Computed values

1. orthorhombic strontium stannate (space group Imma), biaxially strained by +0.75% in the (001) plane: MACE-MPA-0+D3(BJ) (machine-learned potential) E(ε) − E(0) 1.211 meV per atom, ⟨σ_∥⟩ (tension positive) 1.888 GPa
2. orthorhombic Mn2CoNi5 (space group Pmmm): DFT-PBE magnetic moment 1.2 μB/atom
3. rhombohedral SrAl2ZrO6 (space group R32): SCAN theoretical smallest direct gap 4.010 eV
4. cubic GeTe (space group Fm-3m): PET-OMat-S (machine-learned potential) V/N 27 Å^3/atom; vs expt.: volume = 27.16 Å³/atom (diffraction)
5. tetragonal titanium dioxide (space group P42/mnm), cell parameters taken from GeO2: DFT-PBEsol lowest q = 0 optical phonon frequency ν_opt (minus sign if imaginary) -72.34 1/cm, average high-frequency dielectric constant 7.857, zero-frequency electronic refractive index (directional average) 2.803; vs expt.: unstrained TiO2 (rutile, P42/mnm): electronic permittivity = 7 (single crystal, direction not clearly stated), refractive index = 2.7 (in air)
6. Cu2InAlO4 (space group P-3m1), +3% biaxial strain in the (10-10) plane, other dimensions held: DFT-PBEsol mean nearest-neighbour distance 1.936 angstrom, minimum distance from Cu to its nearest neighbors 1.888 angstrom, first-shell Cu bond distance (max.) 1.897 angstrom
7. orthorhombic CrMn2Ni3P3 (space group Amm2), biaxially strained by -1% in the (010) plane: DFT-PBEsol average DOS within approximately ±0.2 eV of the Fermi level 0.744 states/eV per atom, spin polarization near the Fermi level -25.00 %, largest atomic spin magnetic moment 2.391 μB, E(ε) − E(0) 2.093 meV per atom, ⟨σ_∥⟩ (tension positive) -2.869 GPa
8. WMoO6 (space group Amm2): vdW-DF-C09 effective mass of electrons 0.38 m0
9. orthorhombic ZrVTi2Si4 (space group Pmmm): DFT-PBE average DOS within approximately ±0.2 eV of the Fermi level 0.673 states/eV per atom
10. trigonal LiCu3In2 (space group P-3m1): PET-MAD-S 1.6 (machine-learned potential) formation energy per atom 0.1 eV atom⁻¹
11. tetragonal RbPb2Cl5 (space group I4/mcm), under an applied pressure of 3 GPa: DFT-PBE theoretical smallest direct gap 3.734 eV; vs expt.: RbPb2Cl5 (monoclinic, P21/c) at ambient pressure: band gap = 4.83 eV
12. monoclinic PbCdS2 (space group Cm), under uniaxial strain of -2.25% in the [001] direction, other dimensions fixed: HSE06@PBE theoretical smallest direct gap 1.955 eV